1. Bi2Te3-type indium sesquitelluride, +2.4% uniaxial strain along [0001], other dimensions held: rVV10 calculated band gap 0.00 eV; vs expt.: unstrained In2Te3 (high-temperature, sphalerite, F-43m): band gap 1.04 eV (298 K)
2. Be1 Hg3 S4 (P-43m, No. 215): DFT (PBEsol) formation energy -0.39 eV per atom
3. At1 Ba2 K1 O6 (R-3, No. 148): HISS elastic constant C44 2.91 GPa
4. Ta2V2CN3 (P3m1): DFT (PBEsol) elastic constant C33 852.2 GPa, elastic constant C44 204.4 GPa, Poisson's ratio (Hill average) 0.227, longitudinal speed of sound in a polycrystal 7.580 km/s, transverse speed of sound in a polycrystal 4.506 km/s, elastic Debye temperature 696.1 K
5. Hf3 Sc1 Ta2 (P-62m, No. 189): rMS-RPBEl density of states within about 0.2 eV of the Fermi level 1.186 states/eV per atom
6. Hf1 Mg1 Ni2 (Fm-3m, No. 225): hybrid DFT (HSE06) calculated band gap 0.00 eV
7. Ge1 S1 Sb2 (I-42d, No. 122): DFT (PBEsol) (remark: without LO-TO splitting) highest zone-center phonon 193 cm⁻¹
8. L10 FePt (P4/mmm), at 12 GPa: DFT (PBEsol) volume 12.8 Å³ per atom; vs expt.: FePt (P4/mmm) at ambient pressure: volume 13.70 Å³/atom (diffraction)
9. IrPt3Rh4 (R-3m): DFT (r2SCAN) density of states within about 0.4 eV of the Fermi level 1.426 states/eV per atom, highest zone-centre vibration of the computed cell 230.5 cm⁻¹, energy of mixing from IrRh and PtRh in the R-3m structure 21.22 meV/atom
10. As1 Mg4 N6 P1 (Cm, No. 8): DFT (PBEsol) volume 11.4 Å³ per atom
11. Co3 Fe2 Si1 (P-3m1, No. 164): DFT (r2SCAN) formation energy -0.35 eV per atom
12. RbO3 (rubidium ozonide) (P21, No. 4): MACE-MPA-0 (machine-learned potential) (remark: doubtful: it relaxed to a cell whose proportions differ from the given one's by over 8%) formation energy -0.82 eV per atom
13. zinc-blende InSb (F-43m), +3.6% uniaxial strain along [110], other dimensions held: GAM lowest optical phonon at the zone centre (negative if imaginary) 141.4 cm⁻¹
14. Hg3 Mg1 S2 Te2 (R3m, No. 160), +1% biaxial strain in the (0001) plane: DFT (r2SCAN) strain normal to the (0001) plane -0.831 %
15. Mo1 Si1 V2 (Ama2, No. 40): SG4 (remark: doubtful: the average over energy may be far from the value at the Fermi level itself, and can even change the other way) density of states within about 0.2 eV of the Fermi level 0.754 states/eV per atom
16. Ag1 Li1 Sc2 Te4 (I-4, No. 82): DFT (r2SCAN) (remark: doubtful) hole mass (harmonic mean over directions) 2.200 m_e